Computed values

[r2SCAN] LaScNiCu (space group Amm2, no. 38): E_f = -0.24 eV atom⁻¹
[HSE06] C49 ZrSi₂, under uniaxial strain of +3% in the [100] direction: minimum optical phonon frequency ω_min at the Γ point (imaginary modes negative) = 148.6 1/cm
[MS-B86bl] RhGa₂ (space group I4/mcm, no. 140): atomic volume = 16.1 Å³/atom
[rSCAN] SrPdH₂ (space group R3̄m, no. 166), same cell size and shape as BaPdH₂: calculated E_gap = 1.37 eV
[r²SCAN+D3(BJ)] ZnHgSeTe (space group P3m1, no. 156) (remark: doubtful: it includes the strain energy of another functional's geometry): E_f = -0.40 eV atom⁻¹
[PBEsol] CsH₂N (space group Cm, no. 8), -1% biaxial strain parallel to (100): static dielectric constant ε_0 = 18.8
[rev-vdW-DF2] Hg₅Zn₂S₇ (space group I4̄m2, no. 119): calculated E_gap = 0.00 eV
[LDA] Fe₂CoNi₃ (space group P2/m, no. 10): density of electronic states g(E) within roughly 0.2 eV on either side of the Fermi level = 0.843 states/eV per atom, spin polarization ratio near the Fermi energy = -45.34 %, largest on-site spin moment = 2.466 Bohr magnetons
[PET-OMat-S (machine-learned potential)] Ag₅Ge (space group C2/m, no. 12): Hill-averaged shear modulus G_H = 15.72 GPa, VRH Young's modulus = 44.34 GPa, Poisson's ratio from the Hill-averaged bulk and shear moduli = 0.410, longitudinal sound speed in the polycrystalline material = 3.298 km s⁻¹, polycrystalline transverse sound velocity = 1.287 km s⁻¹, Θ_D (elastic) = 166.2 K
[PET-MAD-S 1.6 (machine-learned potential)] CaLiIn₅ (space group P4/mmm, no. 123): atomic volume = 24.5 Å³/atom
[PBEsol] HgTe (space group F-43m), at 6 GPa (remark: without LO-TO splitting): highest-frequency Γ mode without LO–TO splitting = 138 1/cm [measured: HgTe (zinc blende, F-43m): highest zone-centre phonon 116 cm⁻¹ (film, 1.5 K, resonant Raman scattering)]
[DD-r²SCANH] Cs₂SrOsO₆ (space group Fm3̄m, no. 225), same cell size and shape as Rb₂SrOsO₆: calculated direct band gap = 3.021 eV
[PBEsol] Na₂YBiTe₄ (space group P2/m, no. 10), +1% biaxial strain parallel to (100): strain-induced change in total energy = 0.945 meV/atom, mean in-plane stress σ_∥ (positive = tensile) = 0.475 GPa
[HSE06] TaCo₂As₂ (space group P3̄m1, no. 164): calculated E_gap = 0.00 eV
[PBEsol] HfRh2Al (space group Fm-3m) (remark: without LO-TO splitting): highest-frequency Γ mode without LO–TO splitting = 271 1/cm
[r2SCAN] LiTaPtZn (space group F-43m): atomic volume = 14.5 Å³/atom